First-principles data

In experiments on Ag8SiS6 (Pna21), the volume is 19.59 Å³/atom (diffraction). Calculations on argyrodite-type Ag8SiS6 (Pna21, no. 33) with r2SCAN+rVV10 (remark: it relaxed far from the starting structure) yield a volume of 19 Å³ per atom. With vdW-DF3-opt2, we obtain for YbB6 (ytterbium hexaboride) (Pm-3m, no. 221) a volume of 10 Å³ per atom.